Q: What does PBE give for fcc Ir in Fm-3m (+1.8% shear strain between [001] and [110])?
A: The DOS near E_F (about ±0.2 eV) is 0.961 states/eV per atom, the average electron speed at the Fermi level is 7.547 10⁵ m/s, the Drude plasma energy ħω_p averaged over directions is 10.41 eV, the direction-averaged ρλ is 3.727 10⁻¹⁶ Ω m², the energy difference ΔE with respect to the unstrained lattice is 3.799 meV atom⁻¹ and the shear stress is 4.705 GPa.
Experiment gives Ir (Fm-3m) a product of resistivity and mean free path of 3.8 10⁻¹⁶ Ω m² (film, 295 K, by Fuchs' model, Fuchs-Sondheimer fit of resistivity against thickness).

Task: estimate the PBE result for hexagonal AgIn in P-6m2, no. 187.
Answer: DOS near E_F (about ±0.2 eV) 0.267 states/eV per atom, average electron speed at the Fermi level 11.69 10⁵ m/s, Drude plasma energy ħω_p averaged over directions 7.505 eV, ħω_p,ab 7.552 eV, free-carrier plasma energy in the c direction 7.411 eV and direction-averaged ρλ 11.30 10⁻¹⁶ Ω m²

Q: What does PET-OMAD-S (machine-learned potential) give for CaCu5 in P6/mmm?
A: The bulk modulus is 98 GPa.

Q: What does PBEsol give for B2 ZrRu (at 6 GPa)?
A: The a-axis length is 3.201 angstrom, the density is 9.734 g/cm^3, the ⟨d_NN⟩ is 2.772 angstrom, the shortest Zr–X distance (X in the first shell) is 2.772 angstrom, the maximum first-shell bond length around zirconium is 2.772 angstrom and the (V − V_0)/V_0 is -2.811 %.
Measurements on ZrRu (Pm-3m) at ambient pressure find a = 3.253 Å (diffraction).

Q: What does MACE-MPA-0 (machine-learned potential) give for hexagonal HfTaC2 in P-6m2, no. 187?
A: The polycrystalline shear modulus in the Voigt-Reuss-Hill approximation is 78.97 GPa, the Young's modulus (Voigt–Reuss–Hill average) is 214.8 GPa, the VRH Poisson's ratio is 0.360, the longitudinal wave velocity of the polycrystalline aggregate is 5.567 km/s, the transverse sound velocity v_t of the polycrystalline aggregate is 2.605 km/s and the Debye temperature from elastic constants is 365.1 K.
Measurements on HfTaC2 (alloy, Fm-3m) find a Young's modulus of 559.3 GPa.

Task: estimate the PET-OMat-S (machine-learned potential) result for tetragonal TaRuN in P4/nmm, no. 129.
Answer: bulk modulus 285 GPa

Q: What does SevenNet-0 (machine-learned potential) give for monteponite (cadmium(II) oxide) (+1.5% biaxial strain in the (111) plane, other dimensions held) (remark: without LO-TO splitting)?
A: The highest Γ-point phonon frequency is 216 cm⁻¹.
In the lab, unstrained CdO (rocksalt, Fm-3m) shows a highest zone-centre phonon of 262 cm⁻¹ (infrared measurements).

Q: What does PBEsol give for hexagonal close-packed rhenium (at 6 GPa)?
A: The cell volume per atom is 14 A^3/atom.
In experiments on Re (P63/mmc) at ambient pressure, the volume is 14.71 Å³/atom (diffraction).

Task: estimate the PBE result for zinc-blende CdSe in F-43m.
Answer: energy difference ΔE with respect to the wurtzite phase -1.47 meV atom⁻¹

Q: What does HSE06@PBE give for SnCl4 in I4/mmm?
A: The computed minimum direct band gap is 2.618 eV.

Task: estimate the PBE result for tetragonal Zn3STe2 in I-4m2, no. 119.
Answer: stiffness matrix element C13 38.70 GPa, stiffness matrix element C33 66.85 GPa, stiffness matrix element C44 30.27 GPa, VRH Poisson's ratio 0.293, longitudinal wave velocity of the polycrystalline aggregate 4.019 km/s and transverse sound velocity v_t of the polycrystalline aggregate 2.173 km/s

Task: estimate the PET-OMAD-S (machine-learned potential) result for LiPtIn2 in Fm-3m.
Answer: cell volume per atom 17 A^3/atom

Task: estimate the optB86b-vdW result for BeCdSSe in P3m1.
Answer: cell volume per atom 21 A^3/atom

Q: What does PBEsol give for trigonal AlBPSb in P3m1, no. 156?
A: The bulk modulus is 91 GPa.

Task: estimate the PBEsol result for cubic Cs4HF3 in Pm-3m, no. 221.
Answer: directional harmonic mean hole mass ⟨1/m_h*⟩⁻¹ 0.523 m_0, polycrystalline shear modulus in the Voigt-Reuss-Hill approximation 10.27 GPa, Young's modulus (Voigt–Reuss–Hill average) 26.53 GPa, Γ-point frequency of the computational cell's topmost phonon branch 527.7 cm⁻¹, excess enthalpy over a mechanical mixture of Fm-3m CsF and Fm-3m CsH 3.578 meV atom⁻¹ and VRH Poisson's ratio 0.292

Q: What does MACE-MPA-0 (machine-learned potential) give for IrCu in P4/mmm?
A: The bulk modulus is 217 GPa.

Q: What does TPSS give for hexagonal cuprous bromide in P6_3mc, no. 186 (on the lattice of CuCl)?
A: The CBM effective mass is 0.17 m_0.
Measurements on unstrained CuBr (F-43m) find an electron mass of 0.28 m_e.

Q: What does PBEsol give for cubic lanthanum hexaboride in Pm-3m, no. 221 (at 10 GPa)?
A: The EPC constant λ is 0.186 and the mean free path l_e of conduction electrons at 300 K is 30.52 nm.
In the lab, LaB6 (Pm-3m) at ambient pressure shows an electron–phonon coupling constant of 0.33 (by McMillan's formula, from superconducting transition temperature).

Task: estimate the PBEsol result for cubic TiLi2Al in Fm-3m, no. 225.
Answer: stiffness matrix element C44 76.32 GPa, Drude plasma energy ħω_p averaged over directions 3.474 eV, direction-averaged ρλ 14.44 10⁻¹⁶ Ω m², VRH Poisson's ratio 0.186, longitudinal wave velocity of the polycrystalline aggregate 7.068 km/s and transverse sound velocity v_t of the polycrystalline aggregate 4.392 km/s

Q: What does PBEsol give for wurtzite magnesium selenide in P6_3mc, no. 186?
A: The CBM effective mass is 0.19 m_0.

Q: What does PET-MAD-S 1.6 (machine-learned potential) give for tetragonal lead titanium oxide (at 4 GPa)?
A: The cell volume per atom is 12 A^3/atom.
Experimentally, PbTiO3 (P4mm) at ambient pressure has a volume of 12.66 Å³/atom (90 K, diffraction).

Task: estimate the r²SCAN result for rhombohedral boron subphosphide in R-3m, no. 166 (+2.4% biaxial strain in the (0001) plane, other dimensions held).
Answer: directional harmonic mean hole mass ⟨1/m_h*⟩⁻¹ 0.549 m_0, energy difference ΔE with respect to the unstrained lattice 15.93 meV atom⁻¹ and mean in-plane stress σ_∥ (positive = tensile) 12.61 GPa

Task: estimate the PET-OMAD-S (machine-learned potential) result for cubic Al4PN3 in P-43m, no. 215.
Answer: bulk modulus 158 GPa

Task: estimate the TPSS result for B1 barium monoselenide (at 2 GPa).
Answer: computed minimum direct band gap 2.194 eV
Experimentally, BaSe (NaCl type, Fm-3m) at ambient pressure has a smallest direct gap of 3.66 eV (single crystal, 2 K, direct gap at X point).

Task: estimate the PBEsol result for tetragonal WTaNb2C4 in P4/mmm, no. 123.
Answer: enthalpy of formation -0.4 eV per atom

Q: What does PBEsol+D3(BJ) give for rock-salt lanthanum monosulphide?
A: The cell volume per atom is 24 A^3/atom.
As measured, it has a volume of 24.24 Å³/atom (diffraction).

Task: estimate the PBE result for WSiAs in P4/nmm.
Answer: frequency of the lowest Γ-point optical mode (negative values denote imaginary frequencies) 111.4 cm⁻¹

Q: What does MACE-MPA-0 (machine-learned potential) give for LiAg in P4/mmm (1 + 1 superlattice) (remark: doubtful)?
A: The cell volume per atom is 16 A^3/atom.
In the lab, LiAg (Pm-3m) shows a volume of 15.90 Å³/atom (diffraction).

Task: estimate the PBEsol result for rhombohedral LiCoTe2 in R-3m, no. 166.
Answer: bulk modulus 45 GPa

Q: What does PBEsol give for LiMgAs in F-43m (at 5 GPa)?
A: The directional harmonic mean hole mass ⟨1/m_h*⟩⁻¹ is 0.298 m_0.

Q: What does LDA give for cubic HfAu2Al in Fm-3m, no. 225?
A: The cell volume per atom is 17 A^3/atom.

Q: What does PBEsol give for tetragonal ditantalum silicide in I4/mcm, no. 140 (+3% biaxial strain in the (110) plane, other dimensions held)?
A: The electron-phonon resistivity at 300 K is 46 μΩ cm.
Measurements on unstrained Ta2Si (I4/mcm) find a resistivity of 124 μΩ cm (293 K).